DFT results

We ran PET-OMat-S (machine-learned potential) on Sn5C3 [P-43m, No. 215] (remark: without LO-TO splitting) and found that its maximum zone-center phonon frequency (no LO-TO splitting) is 460 cm-1.
When SnCdPSb [R3m, No. 160] is calculated with PET-OMat-S (machine-learned potential) (remark: without LO-TO splitting), the maximum zone-center phonon frequency (no LO-TO splitting) is 302 cm-1.
We ran PBEsol on NiAs-type CuSn (remark: without LO-TO splitting) and found that its maximum zone-center phonon frequency (no LO-TO splitting) is 237 cm-1.
When CuZn [Pm-3m] (on the lattice of AuZn) is calculated with PBEsol (remark: without LO-TO splitting), the maximum zone-center phonon frequency (no LO-TO splitting) is 115 cm-1.
When VTiCN [P4/mmm, No. 123] (at the lattice parameters of TiNbCN) is calculated with PBEsol (remark: without LO-TO splitting), the maximum zone-center phonon frequency (no LO-TO splitting) is 570 cm-1.
We ran MACE-MPA-0 (machine-learned potential) on Ir7GeSi [P3m1, No. 156] (remark: without LO-TO splitting) and found that its maximum zone-center phonon frequency (no LO-TO splitting) is 457 cm-1.
We ran MACE-MPA-0 (machine-learned potential) on Ca2OsNaO6 [Fm-3m, No. 225] (remark: without LO-TO splitting) and found that its maximum zone-center phonon frequency (no LO-TO splitting) is 827 cm-1.
When In4SbAs3 [P-43m] (+1% biaxial strain in the (001) plane) is calculated with GFN1-xTB (tight binding) (remark: without LO-TO splitting), the maximum zone-center phonon frequency (no LO-TO splitting) is 218 cm-1.
We ran MACE-MPA-0 (machine-learned potential) on PbHfSr2O6 [Fm-3m, No. 225] (remark: without LO-TO splitting) and found that its maximum zone-center phonon frequency (no LO-TO splitting) is 775 cm-1.
When ordered Si0.5Ge0.5 [P63/mmc, No. 194] (+2.4% uniaxial deformation along [11-20]) is calculated with Tersoff (force field) (remark: without LO-TO splitting), the maximum zone-center phonon frequency (no LO-TO splitting) is 499 cm-1. Measurements on Si0.5Ge0.5 (diamond-type random alloy, Fd-3m) find a highest zone-centre phonon of 490 cm⁻¹ (film, 300 K, Raman scattering).
We ran LDA on PbGeO2 [P4mm] (remark: without LO-TO splitting) and found that its maximum zone-center phonon frequency (no LO-TO splitting) is 459 cm-1.
We ran SevenNet-l3i5 (machine-learned potential) on AlInCd3O6 [R3m, No. 160] (remark: without LO-TO splitting) and found that its maximum zone-center phonon frequency (no LO-TO splitting) is 663 cm-1.
When fluorite-type CuAl2 (-1% biaxial strain parallel to (001)) is calculated with r2SCAN (remark: without LO-TO splitting), the maximum zone-center phonon frequency (no LO-TO splitting) is 303 cm-1.
We ran PET-OMat-S (machine-learned potential) on cubic gallium antimonide (-0.8% uniaxial deformation along [001]) (remark: without LO-TO splitting) and found that its maximum zone-center phonon frequency (no LO-TO splitting) is 212 cm-1. Measurements on GaSb (F-43m) find a highest zone-centre phonon of 226 cm⁻¹ (by Raman scattering, on a bulk sample).
We ran PET-OMAD-S (machine-learned potential) on trigonal Cr2NaK3O8 (P = 1.5 GPa) (remark: without LO-TO splitting) and found that its maximum zone-center phonon frequency (no LO-TO splitting) is 978 cm-1. When Cr2NaK3O8 (P-3m1) at ambient pressure is measured, the highest zone-centre phonon is 943.5 cm⁻¹ (powder, 297 K, infrared absorption).
When AgLi2 [P6/mmm, No. 191] (at the lattice parameters of Li2Pt) is calculated with PBEsol (remark: without LO-TO splitting), the maximum zone-center phonon frequency (no LO-TO splitting) is 496 cm-1.
When CrInF5 [Immm] is calculated with MACE-MPA-0 (machine-learned potential) (remark: without LO-TO splitting), the maximum zone-center phonon frequency (no LO-TO splitting) is 615 cm-1.
We ran PET-OMat-S (machine-learned potential) on NiAgP [Pnma, No. 62] (remark: without LO-TO splitting) and found that its maximum zone-center phonon frequency (no LO-TO splitting) is 319 cm-1.
When CsRbZrI6 [F-43m] is calculated with PBE (remark: without LO-TO splitting), the maximum zone-center phonon frequency (no LO-TO splitting) is 178 cm-1.
We ran PBE+D3(BJ) on ordered AlSe0.5S0.5 [P-6m2, No. 187] (-0.8% biaxial strain parallel to (0001)) (remark: without LO-TO splitting) and found that its maximum zone-center phonon frequency (no LO-TO splitting) is 490 cm-1.
When Ge3HfTi2O9 [P4mm, No. 99] is calculated with SevenNet-0 (machine-learned potential) (remark: without LO-TO splitting), the maximum zone-center phonon frequency (no LO-TO splitting) is 971 cm-1.
When SnGeS2 [R-3m] is calculated with PBEsol (remark: without LO-TO splitting), the maximum zone-center phonon frequency (no LO-TO splitting) is 231 cm-1.
When GaAlP2 [P3m1] is calculated with PBE (remark: without LO-TO splitting), the maximum zone-center phonon frequency (no LO-TO splitting) is 435 cm-1.
We ran PET-OMat-S (machine-learned potential) on NiPdPtCo [P4mm, No. 99] (remark: without LO-TO splitting) and found that its maximum zone-center phonon frequency (no LO-TO splitting) is 229 cm-1.